Calculated properties

* Ni-Cu compound NiCu4 in I4/m: GGA-PBEsol (remark: without LO-TO splitting) ω_max(Γ) 250 cm⁻¹
* indium niobate in P2/c, under +1.5% shear between [100] and [010]: PET-MAD-S 1.6 (machine-learned potential) (remark: without LO-TO splitting) ω_max(Γ) 780 cm⁻¹ [experiment: unstrained InNbO4 (P2/c): highest zone-centre phonon 817 cm⁻¹ (powder, Raman spectroscopy)]
* Ga2Al2P3As in R3m: GGA-PBEsol (remark: without LO-TO splitting) ω_max(Γ) 451 cm⁻¹
* nickel copper germanide (Ni3Cu2Ge) in Cmmm: r²SCAN (remark: without LO-TO splitting) ω_max(Γ) 277 cm⁻¹
* lithium iridium oxide (Li4IrO4) in C2/m: GGA-PBEsol (remark: not the ground state; without LO-TO splitting) ω_max(Γ) 773 cm⁻¹
* Ba-Ag-Cu-Zn compound BaAgCuZn in R3m: GGA-PBEsol (remark: without LO-TO splitting) ω_max(Γ) 184 cm⁻¹
* TaCo3S4 in P-43m, on the lattice of VCo3S4: r²SCAN (remark: without LO-TO splitting) ω_max(Γ) 432 cm⁻¹
* BaCaBiTaO6 in Cm: r²SCAN (remark: without LO-TO splitting) ω_max(Γ) 761 cm⁻¹
* CsVOBr3Cl in P1, at the lattice parameters of RbVOBr3Cl: rVV10 (remark: without LO-TO splitting) ω_max(Γ) 954 cm⁻¹
* PbSnTe2 in R3m, -1.2% uniaxial strain along [1-100]: GGA-PBEsol (remark: without LO-TO splitting) ω_max(Γ) 129 cm⁻¹ [experiment: unstrained Pb0.5Sn0.5Te (alloy, cubic rocksalt, Fm-3m): highest zone-centre phonon 29.04 cm⁻¹ (5 K, inelastic neutron scattering)]
* Te4Sb3AsBr4 in Cm, on the lattice of Te4Sb3AsI4: rVV10 (remark: without LO-TO splitting) ω_max(Γ) 178 cm⁻¹
* Ba-Ir-Cu compound Ba2IrCu in R3m, under an applied pressure of 1 GPa: PET-OMAD-S (machine-learned potential) (remark: without LO-TO splitting) ω_max(Γ) 205 cm⁻¹
* tungsten ruthenium silicide (WRu2Si) in P4/mmm: PET-OMAD-S (machine-learned potential) (remark: without LO-TO splitting) ω_max(Γ) 359 cm⁻¹
* rubidium hexafluorobromate in R-3m, +3% (10-10) biaxial strain: HSE (remark: without LO-TO splitting) ω_max(Γ) 593 cm⁻¹ [experiment: unstrained RbBrF6 (R-3): highest zone-centre phonon 564 cm⁻¹ (powder, Raman spectroscopy at room temperature)]
* hafnium zirconium tungsten nitride (Hf2ZrWN4) in P3m1: MACE-MPA-0 (machine-learned potential) (remark: without LO-TO splitting) ω_max(Γ) 557 cm⁻¹
* silicon carbide in Imm2, under an applied pressure of 8 GPa: PET-MAD-S 1.6 (machine-learned potential) (remark: without LO-TO splitting) ω_max(Γ) 939 cm⁻¹ [experiment: SiC (3C (zinc blende), F-43m) at ambient pressure: highest zone-centre phonon 797.5 cm⁻¹ (292 K, FTIR reflectance)]
* yttrium silver aluminum silicide (Y3AgAl3Si2) in P-62m: PET-OMat-S (machine-learned potential) (remark: without LO-TO splitting) ω_max(Γ) 285 cm⁻¹
* hafnium diantimonide in P4/nmm: HSE (remark: without LO-TO splitting) ω_max(Γ) 200 cm⁻¹
* NiCoO2 in R-3m: r²SCAN (remark: without LO-TO splitting) ω_max(Γ) 754 cm⁻¹
* Sc2TlO4F in C2/m: GGA-PBEsol (remark: without LO-TO splitting) ω_max(Γ) 584 cm⁻¹
* rock salt tin monoselenide, uniaxial [111] strain of -1.5%: GGA-PBEsol (remark: without LO-TO splitting) ω_max(Γ) 50 cm⁻¹
* antimony(III) oxide in P31c: r²SCAN (remark: without LO-TO splitting) ω_max(Γ) 659 cm⁻¹ [experiment: Sb2O3 (Pccn): highest zone-centre phonon 683 cm⁻¹ (by Raman scattering)]
* barium silver oxide (Ba2AgO3) in Immm: r²SCAN (remark: without LO-TO splitting) ω_max(Γ) 492 cm⁻¹
* Ga4SeS3 in Cm: MACE-MPA-0+D3(BJ) (machine-learned potential) (remark: without LO-TO splitting) ω_max(Γ) 341 cm⁻¹
* Ba4O3F in Pm-3m: DFT-LDA (remark: without LO-TO splitting) ω_max(Γ) 253 cm⁻¹
* V-Pd-Au compound VPd3Au2 in Cmmm: r²SCAN (remark: not the ground state; without LO-TO splitting) ω_max(Γ) 206 cm⁻¹
* lanthanum yttrium scandium antimonide (La3YSc4Sb4) in I4mm, under +5.4% shear between [001] and [100]: GGA-PBEsol (remark: without LO-TO splitting) ω_max(Γ) 240 cm⁻¹
* B3GaAs4 in P3m1: GGA-PBEsol (remark: without LO-TO splitting) ω_max(Γ) 666 cm⁻¹
* cadmium metastannate in R3c: r²SCAN (remark: without LO-TO splitting) ω_max(Γ) 712 cm⁻¹
* Y-Co-Al compound YCoAl2 in Cmcm: HISS (remark: without LO-TO splitting) ω_max(Γ) 352 cm⁻¹
* Mg3GeN in Pm-3m: GGA-PBEsol (remark: without LO-TO splitting) ω_max(Γ) 523 cm⁻¹
* aluminium vanadate in F-43m, -1% (001) biaxial strain: r²SCAN (remark: without LO-TO splitting) ω_max(Γ) 1062 cm⁻¹